{"compound": "Rb₅AgAs₂", "space_group": "R-3m", "method": "PET-OMat-S+D3(BJ) (machine-learned potential)", "volume [A^3/atom]": 35.5}
{"compound": "Ba₂Mo₂NO₅", "space_group": "P4/mmm", "method": "hybrid DFT (HSE06)", "N(E) within ~0.2 eV of E_F [states/eV per atom]": 0.198}
{"compound": "BeMg₂Te₃", "space_group": "Cmc2₁", "method": "TASK", "hole effective mass (harmonic mean over directions) [m_0]": 0.491, "median photon energy hν for optical transitions [eV]": 6.859}
{"compound": "Rh₃ReAs₄", "space_group": "Pm", "system": "-1% (001) biaxial strain", "method": "MS-B86bl", "calculated E_gap [eV]": 0.00}
{"compound": "NaTiSe₄", "space_group": "P2₁/c", "system": "+3% (010) biaxial strain", "method": "r2SCAN+D3(BJ)", "volume [A^3/atom]": 24.6, "experiment": "unstrained NaTiSe4 (P21/c): volume 23.86 Å³/atom (diffraction)"}
{"compound": "Hf5Fe4Ga", "space_group": "P4/mmm", "method": "hybrid DFT (HSE06)", "magnetic moment [μB per atom]": 0.14}
{"compound": "P", "space_group": "R-3m", "system": "+2.4% strain applied along the [0001] axis", "method": "HSE06+BSE", "exciton binding energy (lowest direct state) [eV]": 0.862, "first bright exciton energy E_X [eV]": 3.573, "n(589 nm) with excitonic effects": 2.331, "experiment": "P (Cmce): exciton binding 0.0097 eV (at 12 K, by infrared magneto-reflection, on a single crystal); unstrained P (yellow, I-43m): refractive index 2.1442 (at 589 nm, 298 K)"}
{"compound": "Sc₂Y₂GaN₅", "space_group": "R-3m", "method": "optB88-vdW", "hole effective mass (harmonic mean over directions) [m_0]": 0.598}
{"compound": "AlSe", "system": "isolated sheet, strained -1% along both in-plane axes", "method": "DFT (r2SCAN)", "calculated E_g (direct) [eV]": 3.032}
{"compound": "Cs₂GeBr₄", "space_group": "I4/mmm", "method": "WC", "volume [A^3/atom]": 38.0}
{"compound": "La2Pt2SiGe3", "space_group": "Amm2", "system": "+3% uniaxial strain along [001]", "method": "DFT (r2SCAN)", "volume [A^3/atom]": 21.0}
{"compound": "PbMn2Cl6", "space_group": "P-31m", "system": "+2% uniaxial strain along [0001]", "method": "DFT (PBEsol)", "lattice parameter a [Å]": 6.408, "lattice parameter c [Å]": 6.301, "crystallographic density D_x [g/cm3]": 3.926, "average distance from each atom to its closest neighbor [Å]": 2.539, "minimum first-shell coordination distance d_min of Mn [Å]": 2.494, "longest Mn bond length in the first coordination shell [Å]": 2.494}
{"compound": "ordered K₀.₅Na₀.₅Sr₀.₅Ca₀.₅Br₃", "space_group": "R3", "method": "DFT (r2SCAN)", "formation energy [eV/atom]": -2.27}
{"compound": "Na2TaBiO6", "space_group": "R3", "method": "DFT (PBEsol)", "calculated E_g (direct) [eV]": 1.677}
{"compound": "ordered CuAl₀.₅Ga₀.₅S₀.₅Se₁.₅", "space_group": "P1", "method": "WC", "hole effective mass (harmonic mean over directions) [m_0]": 0.291}
{"compound": "In₂Ga₂NSb₃", "space_group": "P3m1", "method": "DFT (LDA)", "volume [A^3/atom]": 26.6}